| Formula | Space group | System | Theory | Remark | Result | expt. |
|---|---|---|---|---|---|---|
| ordered MgGe0.5Si0.5O3 | R3, #146 | - | DFT-r2SCAN | without LO-TO splitting | highest optical phonon frequency at Γ 756 cm⁻¹ | - |
| ordered Sc0.5In0.5N | R-3m, #166 | - | MACE-MPA-0+D3(BJ) (machine-learned potential) | - | lowest optical phonon frequency at Γ (imaginary shown as negative) 111.1 cm⁻¹ | - |
| Cs2PbO3 | Cmc21, #36 | under 1 GPa pressure | TPSS | - | calculated band gap 1.7 eV | - |
| Mg2Zn3S4Se | R3m | - | DFT-PBE | - | cell volume per atom 22 Å^3/atom | - |
| FeCo2PdB4 | Pm, #6 | - | DFT-PBEsol | - | mean bond length between the Pd site and its 7 nearest neighbours 2.246 Å | - |
| InGaAlAs3 | Cm, #8 | uniaxially strained by +1% along [001], zero transverse strain | DFT-PBEsol | - | mean nearest-neighbour (NN) spacing 2.488 Å; min. As–1NN distance 2.457 Å; longest As–X distance (X = first-shell neighbor) 2.645 Å | - |
| HfNb5N6 | P-31m | - | MACE-MPA-0 (machine-learned potential) | - | formation energy from the elements -1.1 eV per atom | - |
| TaMoCN | Pmm2, #25 | - | DFT-PBE | - | cell volume per atom 11 Å^3/atom | - |
| TaVO5 | P21/m, #11 | (010) in-plane biaxial strain of +3% | DFT-PBEsol | doubtful | effective mass of electrons 3.41 m₀ | - |
| InAl2GaO6 | R3 | +3% biaxial strain in the (0001) plane | DFT-HSE06 | - | calculated band gap 4.1 eV | - |
| high-pressure rhombohedral KO3Cl | - | - | PBE+D3(BJ) | - | cell volume per atom 17 Å^3/atom | KO3Cl (P21/m): volume = 17.05 Å³/atom (diffraction) |
| MoPAs | Cmc21 | - | DFT-r2SCAN | - | unit cell dimension a 3.202 Å; cell length b 11.51 Å; c 5.155 Å; theoretical density 7.053 g/cc; mean nearest-neighbour (NN) spacing 2.354 Å; min. P–1NN distance 2.291 Å | - |
| Ta2CN | P3m1, #156 | (0001) in-plane biaxial strain of -1% | r2SCAN+D3(BJ)-ATM | - | cell volume per atom 13 Å^3/atom | - |
| tungsten(VI) oxide | R-3c, #167 | lattice fixed to that of TeO3 | DFT-PBE | - | lowest optical phonon frequency at Γ (imaginary shown as negative) -208.4 cm⁻¹; direction-averaged optical dielectric constant 9.136; static refractive index n(0) averaged over directions 3.023 | unstrained WO3 (P21/c): electronic permittivity = 5 (300 K), refractive index = 2.5 (single crystal, 298 K, mean of principal indices, modified Chaulnes method) |
| KCa4AsO3 | P-6m2, #187 | (10-10) in-plane biaxial strain of -1% | DFT-PBE | - | c 4.576 Å; theoretical density 2.457 g/cc; mean nearest-neighbour (NN) spacing 2.378 Å; min. As–1NN distance 3.021 Å; longest As–X distance (X = first-shell neighbor) 3.022 Å; ε_⊥ (normal to the (10-10) plane) 0.748 % | - |
| ordered Hf0.5Ti0.5O2 | I-4m2, #119 | under 5 GPa pressure | DFT-HSE06 | - | calculated band gap 3.7 eV | Hf0.5Ti0.5O2 (orthorhombic, Pbcn): optical gap = 3.42 eV (nanostructure, nanocrystalline sputtered film, allowed indirect transition, optical transmission) |
| Ba2ScNbO6 | P4/mmm, #123 | uniaxial [110] strain of -0.5% | DFT-PBE | - | calculated band gap 0.5 eV | - |
| Ge7Si3 | R3m | - | DFT-PBE | - | cell volume per atom 23 Å^3/atom | - |
| δ′-niobium nitride | - | under 10 GPa pressure | DFT-PBE | - | unit cell dimension a 2.953 Å; c 5.509 Å; theoretical density 8.532 g/cc; mean nearest-neighbour (NN) spacing 2.192 Å; min. N–1NN distance 2.192 Å; longest N–X distance (X = first-shell neighbor) 2.192 Å | NbN (δ', anti-NiAs type, P63/mmc) at ambient pressure: a = 2.968, c = 5.535 Å (nominal formula, NbNx); NbN (δ, cubic, B1 (rock-salt), Fm-3m) at ambient pressure: density = 8.47 g/cm³ (calculated from X-ray lattice constants) |
| NaSb | P4/mmm, #123 | - | revPBE | - | mean Fermi velocity ⟨v_F⟩ 10.12 10⁵ m/s | - |
| ordered Sn0.25Ge0.75Se0.5Te0.5 | Pm, #6 | - | r2SCAN+rVV10 | doubtful: it includes the strain energy of another functional's geometry | formation energy from the elements -0.2 eV per atom | - |
| Li2CuAs | Fm-3m, #225 | - | DFT (LDA) | without LO-TO splitting | highest optical phonon frequency at Γ 406 cm⁻¹ | - |
| ordered Ti0.5Zr0.5 | Pmmn, #59 | - | DFT-PBE | doubtful | mean Fermi velocity ⟨v_F⟩ 2.443 10⁵ m/s | - |
| ordered Zr0.25Hf0.75O2 | I-42d, #122 | - | MACE-MPA-0 (machine-learned potential) | - | cell volume per atom 14 Å^3/atom | - |